Calculated properties

LaNbPO (100) [P4/nmm], 10.0 Å slab by HISS => calculated energy gap 0.00 eV
Sb₂SeTe₂ [C2/m], nanosheet, 2-layer by SCAN+rVV10 => calculated energy gap 0.45 eV [measured: bulk Sb2SeTe2 (R-3m): band gap 0.34 eV (296 K, optical transmission)]